Crystal & Space group & System & Theory & Remark & Result & experiment \\
\hline
GeSiO3 & Pm-3m & at the lattice parameters of GeTiO3 & DFT-PBEsol & - & E_onset (α = 10 μm⁻¹) 3.102 eV; optical reflectivity at a wavelength of 589 nm 24.85 %; extinction coefficient κ (λ = 589 nm) 0.001; optical constant n at 193 nm 1.280; extinction coefficient κ (λ = 193 nm) 2.334 & - \\
C10H14N4NiO10 & P-1 & pressurized to 2 GPa & rVV10 & - & maximum first-shell C–neighbour separation r_max 1.501 Å; volume change -9.389 % & - \\
BiSbTe3 & - & nanosheet, +1% uniaxial strain along the shortest lattice vector & DFT-PBEsol & - & ionization potential 5.15 eV & - \\
Cd2SnS3 & P-3m1 & - & DFT-PBEsol & - & mean atomic volume 21.1 Å3/atom & - \\
Ga5AlN4P2 & R3 & - & DFT-r2SCAN & - & computed minimum direct energy gap 0.838 eV & - \\
Pd2NiSi4 & C2/m & +1.6% uniaxial strain along [100], other dimensions held & PBEsol+DMFT & - & largest paramagnetic-state d-shell local moment at long times 0.004 μB; maximum instantaneous local moment of a d shell 0.974 μB; m*/m_band 1.041 & - \\
tetragonal CsO2 & - & (001) in-plane biaxial strain of +2.4% & DFT-PBEsol & without LO-TO splitting & highest phonon wavenumber at q = 0 (without LO–TO splitting) 1190 cm-1 & unstrained CsO2 (I4/mmm): highest zone-centre phonon 1137 cm⁻¹ (300 K, Raman) \\
Cd5SSeTe3 & R3m & - & DFT (LDA) & doubtful: the gap is so narrow that the bands may be crossed or inverted & computed energy band gap 0.04 eV & - \\
tetrabasic lead sulfate (Pb5SO8) & - & (001) in-plane biaxial strain of +2% & DFT-PBEsol & - & mean atomic volume 18.1 Å3/atom & unstrained Pb5SO8 (P21/c): volume 17.52 Å³/atom (diffraction) \\
ZrSn2 & I4_1/amd & at the lattice parameters of ZrIn2 & DFT-PBEsol & - & electronic density of states near the Fermi level (within about 0.4 eV) 0.595 states/eV per atom & - \\
2H β-CuCNS & - & strained +1.12% in shear between [0001] and [11-20] & PBEsol+D3(BJ) & - & computed energy band gap 2.27 eV & unstrained CuCNS (P63mc): band gap 3.6 eV \\
Pb2FeNbO6 & Fm-3m & uniaxial strain ε = +2.4% along [110] & PBEsol+DMFT & not the ground state & largest paramagnetic-state d-shell local moment at long times 4.684 μB; maximum instantaneous local moment of a d shell 4.714 μB & - \\